{"compound": "GeTeSe", "space_group": "P21/m", "method": "r2SCAN+rVV10", "mean atomic volume [A^3/atom]": 27.0}
{"compound": "TlNi3S3", "space_group": "R-3", "method": "r2SCAN", "mean atomic volume [A^3/atom]": 18.7}
{"compound": "Fe53Au", "space_group": "R32", "method": "r2SCAN", "mean atomic volume [A^3/atom]": 12.3}
{"compound": "In2GeTe", "space_group": "I-42d", "method": "r2SCAN", "mean atomic volume [A^3/atom]": 32.7}
{"compound": "ErZn12", "space_group": "I4/mmm", "expt.": "volume 15.65 Å³/atom (diffraction)", "method": "r2SCAN", "mean atomic volume [A^3/atom]": 15.0}
{"compound": "CsCd4As3", "space_group": "P4/mmm", "expt.": "volume 27.29 Å³/atom (200 K, diffraction)", "method": "r2SCAN+rVV10", "mean atomic volume [A^3/atom]": 27.3}
{"compound": "Y3Sn5", "space_group": "Fdd2", "method": "r2SCAN", "mean atomic volume [A^3/atom]": 27.2}
{"compound": "Ba3OTe2", "space_group": "P4/nmm", "method": "r2SCAN+rVV10", "mean atomic volume [A^3/atom]": 35.8}
{"compound": "Fe2Co3Al", "space_group": "Cmmm", "method": "r2SCAN", "mean atomic volume [A^3/atom]": 11.4}
{"compound": "Sb2(TeO3)3", "space_group": "P21/c", "method": "HSE06", "mean atomic volume [A^3/atom]": 20.1}
{"compound": "NaZr3N4", "space_group": "Pm-3m", "method": "r2SCAN", "mean atomic volume [A^3/atom]": 11.9}
{"compound": "Ba2Zr3MoF20", "space_group": "P1", "method": "r2SCAN", "mean atomic volume [A^3/atom]": 15.2}
{"compound": "BaMn3O6", "space_group": "C2/m", "method": "r2SCAN+U", "mean atomic volume [A^3/atom]": 11.7}
{"compound": "Zr5TaSi4", "space_group": "P4/m", "method": "r2SCAN", "mean atomic volume [A^3/atom]": 18.2}
{"compound": "Zr2TiO6", "space_group": "P21/c", "method": "r2SCAN", "mean atomic volume [A^3/atom]": 11.6}
{"compound": "Mg3VIn8Sn4As16", "space_group": "Cm", "method": "r2SCAN+rVV10", "mean atomic volume [A^3/atom]": 27.6}